Simulation summary

SnGaF5 (tin gallium fluoride) in C2/c, thallium-for-tin substitution, 1-in-4 replacement by DFT (PBEsol) → net magnetic moment of the simulation cell (spin only) 1 μB, highest spin magnetic moment among all atomic sites 0.241 μB
K3OBr in P4/mbm, (101) facet, 10.6 Å thin film by hybrid DFT (HSE06) → IP 2.3 eV
α-iron(II) molybdate, neutral oxygen vacancy defect (site 4 of 5), vs. pure elements, 24 atoms/cell by DFT (r2SCAN) (remark: doubtful) → energy of formation 4.5 eV
Sc2InS in R3m, (11-20) surface, 8.8 Å film by r2SCAN+SOC → surface energy 1.1 J/m^2
Pu-Rh compound PuRh3 in Pm-3m by DFT (LDA) → volume 15 Å^3/atom; vs experiment: volume 16.11 Å³/atom (diffraction)
Ba-Sr-Ca compound Ba2Sr6Ca in C2/m, (110) facet, 10.8 Å thin film by r2SCAN+SOC → DOS near E_F (about ±0.2 eV) 1.466 states/eV per atom
Y-Ru-Ag compound Y4Ru2Ag, (0001)-oriented film, ~8 Å thick, indexed on the ordered crystal's axes by hybrid DFT (HSE06) → DOS near E_F (about ±0.2 eV) 0.440 states/eV per atom
CsVS3 (cesium vanadium sulfide), (100)-oriented film, roughly 10 angstroms thick, using the ordered phase's crystallographic axes, outermost sulfur atoms replaced by oxygen by PBEsol+DMFT → largest long-lived d-shell local moment in the paramagnetic state 1.000 μB, largest instantaneous d-electron local moment 1.956 μB
CdGeN2 in I-42d, Ga substituting for Cd, 1 in 10 by DFT (r2SCAN) → length of lattice vector a 4.865 angstrom, c-axis lattice parameter 8.764 angstrom, avg. dopant–NN distance (4 neighbors) 2.035 angstrom, change in average atomic volume -0.643 %
Co2AgS4 in I41/amd, Bi substituting for Ag, 1 in 4 by PBEsol+DMFT → largest long-lived d-shell local moment in the paramagnetic state 0.075 μB, largest instantaneous d-electron local moment 1.304 μB
Sr2ZrSnO6 (strontium zirconium tin oxide) in P21/c by WC → calculated widest band gap in the vicinity of the Fermi level 4.030 eV, calculated highest occupied to lowest unoccupied eigenvalue gap 4.030 eV
Ta-Mn-Pt compound TaMnPt2 in P4/mmm, hafnium-for-tantalum substitution, 1-in-8 replacement by PBEsol+DMFT → largest long-lived d-shell local moment in the paramagnetic state 2.289 μB, largest instantaneous d-electron local moment 2.847 μB